DFT results

1. rock-salt silver chloride (space group #225): HSE06@PBE calculated Eg^dir 4.734 eV [measured: smallest direct gap 5.1 eV (roughly, at an unstated temperature, from the absorption edge)]
2. SnCP2H5I3 (space group Amm2): PBE calculated Eg^dir 1.501 eV